Magnéli phase V5O9 in P-1; PBE+D3; volume: 10.0 Å³ per atom [experiment: volume = 10.00 Å³/atom (diffraction)]
orthorhombic Tm2ZnS4 in #62; vdW-DF2 (remark: 4f levels left out); theoretical band gap: 2.43 eV [experiment: band gap = 3.6 eV (olivine type)]
orthorhombic K2PdSe10 in #55; HSEsol; theoretical band gap: 1.63 eV
skutterudite iridium triantimonide; optB88-vdW; lattice constant a: 9.412 Å [experiment: a = 9.253 Å]
Na5Al3F14 in P4/mnc; revTPSS; lattice constant a: 7.068 Å; lattice constant c: 10.526 Å [experiment: a = 7, c = 10.39 Å (chiolite, powder, 298 K, X-ray diffraction)]
beta-GeS2 in P21/c; SCAN; lattice constant a: 6.777 Å; lattice constant b: 16.280 Å; lattice constant c: 11.902 Å; cell angle β: 90.86 degrees [experiment: a = 6.695, b = 16.037, c = 11.423 Å (monoclinic layered, single crystal, 300 K, single-crystal X-ray diffraction, on the paper's own axes)]
inverse spinel cobalt gallate in #74; revPBE (remark: in its own antiferromagnetic order); net magnetic moment: 0.00 μB per atom
Sr2SnSe5 in P21212; rVV10; formation energy: -1.20 eV per atom